According to PBE+D3(BJ), Re2S3Se (space group P3m1, #156) has a stiffness matrix element C33 of 74.36 GPa, a stiffness matrix element C44 of 23.33 GPa and a Poisson's ratio (Hill) of 0.249.
At the revPBE+D3(BJ) level, Cd2HgSSe2 (space group I-4m2, #119) shows a stiffness matrix element C33 of 60.52 GPa, a stiffness matrix element C44 of 18.75 GPa, a Poisson's ratio (Hill) of 0.394, a vL (polycrystal) of 3.359 km s⁻¹, a polycrystalline shear wave velocity of 1.403 km s⁻¹ and a Debye temperature ΘD from the average sound velocity of 156.5 K.
At the DFT-PBEsol level, ReMoO6 (space group P4mm) shows a stiffness matrix element C33 of 344.5 GPa, a stiffness matrix element C44 of 63.86 GPa, a Poisson's ratio (Hill) of 0.295, a vL (polycrystal) of 7.851 km s⁻¹, a polycrystalline shear wave velocity of 4.231 km s⁻¹ and a Debye temperature ΘD from the average sound velocity of 590.5 K.
According to DFT (LDA), GeSc4Te7 (space group P-3m1, #164) has a stiffness matrix element C33 of 54.48 GPa, a stiffness matrix element C44 of 16.60 GPa and a Poisson's ratio (Hill) of 0.243.
According to DFT (LDA), wurtzite GaP (space group P63mc) has a stiffness matrix element C33 of 196.6 GPa, a stiffness matrix element C44 of 42.29 GPa, a Poisson's ratio (Hill) of 0.262, an empirically estimated Vickers hardness of 7.887 GPa, a vL (polycrystal) of 6.231 km s⁻¹ and a polycrystalline shear wave velocity of 3.540 km s⁻¹. As measured, GaP (F-43m) has a Poisson's ratio of 0.305 (298 K), a longitudinal speed of sound of 6.33 km/s and a transverse speed of sound of 3.75 km/s. As measured, GaP (sphalerite, F-43m) has a Vickers hardness of 940 kgf/mm², or 9.22 GPa (50 g load, square pyramid).
At the DFT-PBE level, anti-Ruddlesden-Popper Sr4P2O (space group I4/mmm) shows a stiffness matrix element C33 of 97.54 GPa, a stiffness matrix element C44 of 28.37 GPa, a Poisson's ratio (Hill) of 0.228, a vL (polycrystal) of 4.998 km s⁻¹, a polycrystalline shear wave velocity of 2.967 km s⁻¹ and a Debye temperature ΘD from the average sound velocity of 327.0 K.
At the optB88-vdW level, 2H-tungsten diselenide shows a stiffness matrix element C33 of 51.03 GPa, a stiffness matrix element C44 of 16.72 GPa and a Poisson's ratio (Hill) of 0.215. In the lab, WSe2 (2H, P63/mmc) shows a C33 of 52.1 GPa (few layers, 300 K, Raman spectroscopy with linear chain analysis) and a C44 of 18.6 GPa (few layers, 300 K, Raman spectroscopy with linear chain analysis).
According to DFT-PBEsol, Sr2HfTiO6 (space group P4/mmm, #123) has a stiffness matrix element C33 of 359.8 GPa and a stiffness matrix element C44 of 95.76 GPa.
At the DFT (LDA) level, ScGa2N3 (space group P3m1, #156) shows a stiffness matrix element C33 of 311.3 GPa and a stiffness matrix element C44 of 52.65 GPa.
According to DFT-PBEsol, BaHgO2 (space group R-3m, #166) has a stiffness matrix element C33 of 140.4 GPa, a stiffness matrix element C44 of 5.43 GPa, a Poisson's ratio (Hill) of 0.393, a vL (polycrystal) of 3.221 km s⁻¹, a polycrystalline shear wave velocity of 1.353 km s⁻¹ and a Debye temperature ΘD from the average sound velocity of 159.6 K.
At the DFT-PBEsol level, GaAlN2 (space group R3m, #160) shows a stiffness matrix element C33 of 419.2 GPa and a stiffness matrix element C44 of 44.38 GPa.
According to DFT-PBEsol, wurtzite ZnTe (space group P63mc) has a stiffness matrix element C33 of 101.2 GPa, a stiffness matrix element C44 of 19.68 GPa, a Poisson's ratio (Hill) of 0.295, a vL (polycrystal) of 3.784 km s⁻¹, a polycrystalline shear wave velocity of 2.040 km s⁻¹ and a Debye temperature ΘD from the average sound velocity of 223.8 K. In experiments on ZnTe (F-43m), the Poisson's ratio is 0.3 and the longitudinal speed of sound is 3.8 km/s (298 K). In experiments on ZnTe (cubic, F-43m), the Debye temperature is 225 K (single crystal).
At the DFT (r2SCAN) level, Al5P4As (space group I-4) shows a stiffness matrix element C33 of 133.1 GPa, a stiffness matrix element C44 of 65.06 GPa, a Poisson's ratio (Hill) of 0.259, an empirically estimated Vickers hardness of 7.588 GPa, a vL (polycrystal) of 7.650 km s⁻¹ and a polycrystalline shear wave velocity of 4.363 km s⁻¹.
According to DFT (LDA), wurtzite beryllium sulphide (space group P63mc, #186) has a stiffness matrix element C33 of 237.3 GPa and a stiffness matrix element C44 of 58.40 GPa.
At the DFT-PBEsol level, RbNbO3 (rubidium niobate) (space group P4mm, #99) shows a stiffness matrix element C33 of 34.87 GPa and a stiffness matrix element C44 of 33.57 GPa.
According to DFT (LDA), Al2NP (space group P-4m2, #115) has a stiffness matrix element C33 of 152.9 GPa, a stiffness matrix element C44 of 79.57 GPa, a Poisson's ratio (Hill) of 0.276, an empirically estimated Vickers hardness of 10.24 GPa, a vL (polycrystal) of 8.747 km s⁻¹ and a polycrystalline shear wave velocity of 4.863 km s⁻¹.